Calculated properties

## YH3 (space group Fm-3m, no. 225), -1.2% biaxial strain in the (001) plane
AM05 results
density of electronic states g(E) within roughly 0.2 eV on either side of the Fermi level: 0.085 states/eV per atom
ΔE vs. the undeformed cell: -0.131 meV/atom
average in-plane stress (tensile positive): -0.100 GPa

## Ba3HfTi2O9 (space group P4mm), -3% uniaxial strain along [001], other dimensions held
GGA-PBE results
remark: doubtful
harmonic average of the effective mass of holes over crystal directions: 1.272 m_e

## FePt3Pd2 (space group Pmmm, no. 47)
GGA-PBEsol results
net magnetization: 0.66 μB per atom

## In4SiGe3O14 (space group R-3m, no. 166), -3% uniaxial strain along [1-100]
GGA-PBE results
calculated band gap: 1.25 eV

## Y2SSe2 (space group P-6m2)
GGA-PBE results
remark: doubtful
average electron effective mass: 0.84 m_e

## anatase-type SnO2, +2.4% biaxial strain in the (001) plane
GGA-PBEsol results
calculated direct band gap: 1.778 eV
observed: unstrained SnO2 (P42/mnm): band gap 3.6 eV (bulk)

## w-BN (space group P63mc)
HSE03 results
calculated direct band gap: 9.599 eV
observed: BN (hexagonal (layered), P63/mmc): smallest direct gap 6.42 eV (film, 300 K, photocurrent excitation spectroscopy)

## ZrSn2S5Se (space group P3m1, no. 156)
GGA-PBE results
harmonic average of the effective mass of holes over crystal directions: 0.598 m_e

## Pb2SnTiO6 (space group R3m, no. 160), +1.6% uniaxial strain along [0001]
GGA-PBE results
remark: doubtful
average electron effective mass: 1.08 m_e

## TiTaO4 (space group I-4m2, no. 119), +2% uniaxial strain along [100]
MACE-MPA-0 (machine-learned potential) results
ΔE vs. the undeformed cell: 0.950 meV/atom
uniaxial tensile stress (negative in compression): 1.774 GPa

## B2 MgPd, +2% uniaxial strain along [001]
AM05 results
lowest optical-branch frequency at the BZ center (negative for an imaginary mode): 250.5 cm^-1

## wurtzite AlN (space group P6_3mc, no. 186)
SCAN results
calculated direct band gap: 4.946 eV
observed: band gap 6.0 eV (hexagonal)

## NbSnS2Se2 (space group Cm, no. 8), +1.8% shear strain between [010] and [100]
r2SCAN+D3(BJ) results
average nearest-neighbour interatomic distance: 2.523 Å
smallest first-neighbour distance of selenium: 2.602 Å
maximum first-shell Se–neighbour separation r_max: 2.781 Å

## Al3SbAs2 (space group P3m1, no. 156)
mBJ results
harmonic average of the effective mass of holes over crystal directions: 0.286 m_e

## WRuN2 (space group P6_3/mmc, no. 194)
PET-MAD-S 1.6 (machine-learned potential) results
lowest optical-branch frequency at the BZ center (negative for an imaginary mode): 60.86 cm^-1

## SrSeO4 (space group F-43m)
GGA-PBEsol results
mean atomic volume: 17.3 Å^3/atom
observed: SrSeO4 (P21/c): volume 14.52 Å³/atom (diffraction)

## In2GaAl3N6 (space group Cm, no. 8), -1.2% biaxial strain in the (001) plane
PBE0@PBE results
calculated band gap: 3.28 eV

## Al3Ge2 (space group P4/mbm, no. 127)
GGA-PBEsol results
ΔEf: 0.14 eV per atom

## perovskite KMgF3
GGA-PBEsol results
polycrystalline shear modulus in the Voigt-Reuss-Hill approximation: 47.02 GPa
VRH-averaged elastic modulus E: 116.2 GPa
C11: 140.5 GPa
C12: 39.60 GPa
C44: 44.85 GPa
observed: shear modulus 48.8 GPa, C11 138 GPa, C12 44.1 GPa (298 K, ultrasonic pulse superposition), C44 50 GPa (298 K, ultrasonic pulse superposition)

## SrLaGaO4 (space group I4mm, no. 107)
GGA-PBEsol results
ΔEf: -2.84 eV per atom

## LaLuO3 (space group P3m1, no. 156), -0.8% biaxial strain in the (0001) plane
GGA-PBE results
mean atomic volume: 14.6 Å^3/atom

## Sr2ZrPbO6 (space group Fm-3m, no. 225), on the lattice of Ba2ZrPbO6
GGA-PBEsol results
average electron effective mass: 0.38 m_e

## La3AlO6 (space group Pm, no. 6)
vdW-DF results
calculated direct band gap: 3.116 eV

## ordered Ta0.5Nb0.5Al3 (space group Cmmm, no. 65), -0.75% biaxial strain in the (010) plane
GGA-PBEsol results
mean atomic volume: 15.4 Å^3/atom